First-principles data

| formula | space group | method | remark | volume [Å³ per atom] | observed |
|---|---|---|---|---|---|
| Be3HgTe4 | P-43m, #215 | PBEsol | - | 24.9 | - |
| Ni3Cu2Al | C2/m | HSE06 | doubtful | 11.2 | - |
| YSc2Ag3S6 | P31m, #157 | SevenNet-0+D3(BJ) (machine-learned potential) | - | 20.8 | - |
| In2Ga3AlP4Sb2 | Cm, #8 | PBEsol | - | 24.6 | - |
| PdSe | R3m, #160 | PBEsol | - | 18.6 | PdSe (P42/mbc): volume = 19.50 Å³/atom (153 K, diffraction) |
| Ti4SiC2S | P-6m2 | r2SCAN+D3(BJ)-ATM | - | 12.6 | - |
| ZrMo3C2N2 | C2/m | PBEsol | - | 10.6 | - |
| LaPd5Al2 | I4/mmm, #139 | r²SCAN | - | 16.5 | - |
| BiSbP2S2 | P1, #1 | rVV10 | - | 27.4 | - |
| Cu4Co2SiGeO10 | Cm, #8 | PET-OMat-S (machine-learned potential) | - | 12.0 | - |
| Ni4CuSn | C2/m, #12 | r²SCAN | - | 12.1 | - |
| MgCd2SSe2 | Immm, #71 | PET-OMat-S (machine-learned potential) | - | 21.9 | - |
| CaNi4Ga6 | P-6m2, #187 | r²SCAN | - | 14.7 | - |
| SeO2 | P41212 | PBEsol | - | 14.1 | SeO2 (P42/mbc): volume = 14.58 Å³/atom (139 K, diffraction) |
| TlFeBr3 | Pnma, #62 | SevenNet-0 (machine-learned potential) | - | 29.3 | - |
| Lu3InS6 | R-3 | PBEsol | - | 23.3 | - |
| Ga5SbAs2Se3 | Pmm2, #25 | PET-OMAD-S (machine-learned potential) | - | 24.9 | - |
| Zr3SnO8 | I-42m | MACE-MPA-0 (machine-learned potential) | - | 11.8 | - |
| CuAl6 | C2/m, #12 | EAM (force field) | - | 16.0 | - |
| CoPt3 | I4/mmm, #139 | r²SCAN | - | 14.5 | CoPt3 (Pm-3m): volume = 14.06 Å³/atom (diffraction) |
| Ag7Cu2 | P-3m1, #164 | PBEsol | - | 15.6 | - |
| Au9Cu2Ag | Cmmm, #65 | HISS | - | 16.7 | - |
| ordered In0.5Ga0.5O | R-3m, #166 | r²SCAN | - | 12.6 | - |
| half-Heusler HoPdBi | - | PBEsol+U | - | 25.2 | - |
| BaRh2In | R-3m, #166 | r²SCAN | - | 26.0 | - |
| Mn3CuFe2Ge6 | C2/m, #12 | PBEsol | - | 14.2 | - |
| Ta2PdNiSi4 | Pm, #6 | MACE-MPA-0 (machine-learned potential) | - | 14.6 | - |
| SnGePbSi5 | Cm, #8 | PET-OMAD-S (machine-learned potential) | - | 24.0 | - |
| MoFe3Si2 | P4/mmm, #123 | r²SCAN | - | 11.0 | - |
| Co5Ni2 | C2/m | r²SCAN | - | 10.7 | - |
| ZnCdHg4S2Se4 | Cm, #8 | PBEsol | - | 26.4 | - |
| BaRh3Ge2 | P6/mmm, #191 | r²SCAN | - | 18.3 | - |